Calculated properties

KCaI$_{2}$Br (space group No. 1) was studied in HSE06, where its calculated smallest direct gap equals 5.131 eV.
In experiments on ZnSe0.5Te0.5 (alloy, F-43m), the band gap is 2.3 eV. Zn2SeTe (space group I-42d) was studied in LDA, where its calculated smallest direct gap equals 1.202 eV.
Experiment gives Ga2Te5 (I4/m) a smallest direct gap of 1.36 eV (film, optical absorption corrected for scattering). Within HSE06, Ga$_{2}$Te$_{5}$ (space group No. 87) ((001) plane strained biaxially by +1.2%) is found to have a calculated smallest direct gap of 1.775 eV.
Experiment gives MgTe (zincblende, F-43m) at ambient pressure a band gap of 3.4 eV (direct, low temperature). Within sX-LDA, MgTe (space group No. 136) (pressurized to 0.5 GPa) is found to have a calculated smallest direct gap of 2.708 eV.
Within HSE06+D3, HfS2 (space group R-3m) (+0.5% uniaxial strain along [0001]) is found to have a calculated smallest direct gap of 2.955 eV, an energy relative to the unstrained cell of -0.028 meV/atom and a uniaxial stress, positive in tension of 0.101 GPa.
CsAuCdSe$_{2}$ (space group No. 67) ((001) plane strained biaxially by -1.5%) was studied in RS-DDH, where its calculated smallest direct gap equals 3.341 eV.
Within HSE06, SnGeSSe (space group No. 160) ((0001) plane strained biaxially by +4.5%) is found to have a calculated smallest direct gap of 0.562 eV.
Within AM05, Ga$_{2}$Al$_{5}$P$_{7}$ (space group No. 160) is found to have a calculated smallest direct gap of 2.029 eV.
Within HSE06, Ba$_{2}$HgP$_{2}$ (space group No. 139) is found to have a calculated smallest direct gap of 1.352 eV.
CsKWO$_{2}$F$_{4}$ (space group No. 8) ((001) plane strained biaxially by -1.5%) was studied in rev-vdW-DF2, where its calculated smallest direct gap equals 2.661 eV.
Within r2SCAN, ordered PbSe$_{0.25}$Te$_{0.75}$ (space group No. 123) is found to have a calculated smallest direct gap of 0.647 eV.
TiFeCoAl (space group No. 216) was studied in TPSS, where its calculated smallest direct gap equals 0.227 eV.